Computed values

r²SCAN gives Y7Al2Te2 (Imm2, orthorhombic) a formation energy per atom of -0.76 eV atom⁻¹. r²SCAN+rVV10 predicts that ordered Hg0.2Zn0.8Se (R3m, rhombohedral) has a magnetic moment of 0.00 μB per atom. HSE gives Ca16PN8F7 (P-1, triclinic) a calculated electronic band gap of 0.40 eV. r²SCAN+U gives the (001) surface of Zn3Mo2O9 (P21/m) an E_surf of 0.50 J m⁻². r²SCANh gives Pb25Ti7O40 (P1, triclinic) (nonmagnetic calculation) a formation energy per atom of -1.82 eV atom⁻¹. In the lab, UCo5 (R-3m) shows a volume of 13.32 Å³/atom (diffraction). r²SCAN predicts that UCo5 (R-3m) (no spin) has an atomic volume of 12.2 Å3/atom. r²SCAN gives Cu2MgIn2S5 (C222, orthorhombic) a formation energy per atom of -0.83 eV atom⁻¹. r²SCAN gives EuAlF5 (Immm, orthorhombic) a G of 28 GPa and a Young's modulus of 76 GPa. r²SCAN predicts that CaMg12 (I4/mmm) has a bulk modulus K of 37 GPa. r²SCAN+rVV10 predicts that Nb2VSe4 (C2/m, monoclinic) has a calculated density of 6.69 g/cm3, a decomposition energy (negative if stable) of 15 meV/atom, an E_coh of 5.25 eV atom⁻¹ and a density of states at the Fermi energy of 0.31 per eV per atom. r²SCAN gives a HfPd8(110) slab (I4/mmm, tetragonal) (remark: on (110), with the saddle 0.77 eV below the gas) a r²SCAN barrier height E_b for dissociative chemisorption of gaseous H2S of 0.00 eV. Experiment gives TaS2 (Fmm2) a volume of 35.06 Å³/atom (diffraction). r²SCAN+rVV10 gives 6R-TaS2 (R3m, rhombohedral) an atomic volume of 19.4 Å3/atom. HSE predicts that Cd3BeTe4 (P-43m, cubic) has a calculated electronic band gap of 2.03 eV. In experiments on FeAs (Pnma), the formation enthalpy is -43.51 kJ/mol, or -0.2255 eV/atom (westerveldite, 298.15 K). r²SCAN+rVV10 gives MnP-type FeAs (Pnma) a formation energy per atom of -0.14 eV atom⁻¹. r²SCAN+U+rVV10 predicts that Zr4VO8 (C2, monoclinic) has a magnetic moment of 0.00 μB per atom. r²SCAN gives Cd15PdO8Te8 (C2, monoclinic) a bulk modulus K of 65 GPa. r²SCAN gives LaMn2Si2 (I4/mmm, tetragonal) a G of 68 GPa and a Young's modulus of 161 GPa. r²SCAN+rVV10 predicts that an ordered Hf0.5Ti1.5N(013) slab (Amm2, orthorhombic) has an E_surf of 2.64 J m⁻². r²SCAN gives Pd4Au3Al (I4/mmm) a calculated density of 13.81 g/cm3, a decomposition energy (negative if stable) of 8 meV/atom, an E_coh of 4.15 eV atom⁻¹ and a density of states at the Fermi energy of 0.18 per eV per atom. r²SCAN predicts that Mg6AgIn3 (P21/m) has an atomic volume of 21.6 Å3/atom. In experiments on LaScO3 (Pnma), the band gap is 6.0 eV (onset of optical conductivity) and the density is 5.786 g/cm³ (perovskite, from unit-cell volume). HSE predicts that orthorhombic perovskite LaScO3 has a calculated smallest direct gap of 5.87 eV, a calculated electronic band gap E_g with SOC included of 5.85 eV, a calculated density of 5.81 g/cm3 and a decomposition energy (negative if stable) of -43 meV/atom. r²SCAN+rVV10 gives Ba2CuO2Cl (R-3m) a calculated density of 4.56 g/cm3, a decomposition energy (negative if stable) of -11 meV/atom and an E_coh of 4.98 eV atom⁻¹. r²SCAN predicts that Sr2PdZn (Amm2, orthorhombic) has an atomic volume of 29.4 Å3/atom. r²SCAN predicts that a LaNi2Si(010) slab (Cmcm, orthorhombic) (nonmagnetic calculation) has a vacuum work function of 3.96 eV.